Computed values

CrLuSeS (space group Cm, no. 8)
functional: r2SCAN meta-GGA
density: 6.09 g/cm³
energy above competing phases: 179 meV/atom
cohesive energy: 4.73 eV/atom

Mo3Rh (space group Pm-3n)
functional: GGA-PBE
net moment: 0.00 μB per atom

CsAuSe2 (space group P4/mbm)
functional: r²SCAN+rVV10
volume: 31.6 Å³ per atom

NbKN2 (space group R-3m, no. 166), temperature: 600, bands: hse06, doping: 21
functional: r²SCAN's bands fitted to HSE06's (with spin-orbit coupling)
band gap of the bands used, in HSE06 with spin-orbit coupling, negative for an overlap: 1.74 eV

Zr3P2Te (space group P63/mmc, no. 194)
functional: GGA-PBEsol
net moment: 0.00 μB per atom

OsThSi (space group P4/nmm, no. 129)
functional: r2SCAN meta-GGA
net moment: 0.06 μB per atom

Hf3UC4 (space group I4/mmm, no. 139)
functional: GGA-PBEsol
resistivity at 300 K of a square wire 8 nm wide: 22.9 μΩ cm

CuPt-ordered InGaAs2 (space group R3m)
functional: r²SCAN+rVV10
energy of formation: -0.37 eV per atom

HfInS3Cl (space group Pmma, no. 51)
functional: r²SCAN+rVV10
hole mass in the heaviest direction: 8.00 mₑ
holes' distance to the next band at their edge: 0.33 eV
electrons' least distance to the next band, among the states near their edge: 0.00 eV
holes' least distance to the next band, among the states near their edge: 0.03 eV
mean hole mass within the layers: 0.36 mₑ

Ni3Nb2Ge (space group P63/mmc, no. 194)
functional: GGA-PBEsol
computed band gap: 0.00 eV

UTi2TeO10 (space group C2/c)
functional: HSE06 hybrid DFT
computed band gap: 3.80 eV

Ir4Os3Co2C (space group P-3m1, no. 164)
functional: GGA-PBEsol
net moment: 0.00 μB per atom

Be2CaN2 (space group P-3m1, no. 164)
functional: HSE06 hybrid DFT
volume: 9.0 Å³ per atom
experiment: Be2CaN2 (I4/mcm): volume 10.64 Å³/atom (diffraction)

chalcopyrite CdSiP2
functional: a calculation of effective masses (r²SCAN on HSE06's structure, without spin-orbit coupling)
hole mass in the lightest direction: 0.33 mₑ
hole mass in the heaviest direction: 0.57 mₑ
holes' distance to the next band at their edge: 0.27 eV
electrons' least distance to the next band, among the states near their edge: 0.66 eV
holes' least distance to the next band, among the states near their edge: 0.20 eV
mean mass of the heavier carrier in r2SCAN: 0.46 mₑ
experiment: hole mass 0.7 m_e (chalcopyrite)

Mg2RhSb (space group F-43m)
functional: r2SCAN meta-GGA
energy of formation: -0.28 eV per atom

SnB2O3F2 (space group P3, no. 143)
functional: r²SCAN+rVV10
volume: 10.2 Å³ per atom

MgCaC (space group P4/nmm, no. 129)
functional: r²SCAN+rVV10
density: 2.73 g/cm³
cohesive energy: 3.74 eV/atom

AlScN2 (space group P3m1, no. 156)
functional: the Bethe-Salpeter equation (on r²SCAN's bands)
binding energy of the lowest singlet exciton by the Bethe-Salpeter equation: 0.410 eV
height of the first bright exciton above the lowest singlet: 0.000 meV
separation of the lowest singlet from the first that isn't dark: 0.000 meV
total oscillator strength of the first bright exciton: 2.76 per nm³
best-polarised oscillator strength of the first bright exciton: 4.1 per nm³
height of the lowest singlet exciton above the lowest triplet: 50.9 meV

Al2TiSi (space group I-4m2, no. 119)
functional: phonons alone in r²SCAN, at 300 K
mean free path of electrons at 300 K in r2SCAN: 18.8 nm

Pb3Br4Cl10 (space group C2/m, no. 12)
functional: r²SCAN, of the electrons alone, at long wavelengths
birefringence: 0.916
refractive index: 2.154

Th4Si3Te2 (space group P-3m1, no. 164)
functional: r2SCAN meta-GGA
logarithmic mean energy of the phonons that couple in r2SCAN: 13.4 meV
product of λ and the phonons' mean square energy in r2SCAN: 113 meV²

Be2Zr2SiB (space group Pmmm, no. 47), without spin polarization
functional: r2SCAN meta-GGA
density: 5.03 g/cm³
cohesive energy: 5.67 eV/atom
states at Fermi level: 0.253 per eV per atom

GaZrRh2 (space group Fm-3m, no. 225)
functional: r2SCAN meta-GGA
net moment: 0.00 μB per atom

MgRbBO3 (space group P213, no. 198)
functional: r²SCAN+rVV10
density: 3.41 g/cm³
energy above competing phases: 2 meV/atom
cohesive energy: 5.57 eV/atom